Simulation summary

SnGeSeS3 [Pm] by DFT-LDA (remark: doubtful: the gap is so narrow that the bands may be inverted) -> hole eff. mass (directional harmonic avg.) 0.693 m_e
beta-gallium oxide (100) surface [C2/m, monoclinic], 6.1 Å film by DFT (PBE) -> nearest-neighbor distance averaged over all atoms 1.888 angstrom, distance between the top and bottom atomic planes of the slab 4.151 angstrom, closest atom–atom distance 1.872 angstrom
tetragonal Nb2Cr2CN [P4mm, tetragonal] by DFT-LDA -> lattice parameter a 3.021 angstrom, unit-cell edge length c 7.169 angstrom
trigonal CdZn3O4 [P3m1, trigonal], neutral Zn vacancy (V_{Zn}) (site 1 of 3), 32-atom cell by HSE06 hybrid DFT -> theoretical largest energy gap near the Fermi level 1.155 eV, theoretical energy gap between occupied and unoccupied states 0.211 eV, total spin moment ms of the cell 2 μB, maximum local spin moment 0.413 μB [experiment: CdZn3O4 (alloy, P63mc): band gap 2.46 eV (film, near-band-edge luminescence)]
Ti3W3Al2C4 [P-3m1] by PET-OMat-S (machine-learned potential) -> E_form -0.4 eV atom⁻¹
orthorhombic WMo2Si6 (001) surface [Immm, orthorhombic], 14.4 Å film by MACE-MPA-0 (machine-learned potential) -> surface energy 2.6 J/m²
tetragonal TiCuAl4 [I4/mmm, tetragonal], Au dopant on a Cu site (Au_{Cu}), 1 in 4 by DFT (PBEsol) -> substitutional energy -0.7 eV
tetragonal LiBiAlTaO6 [P4mm, tetragonal] by HSE06@PBE -> theoretical bandgap energy 3.7 eV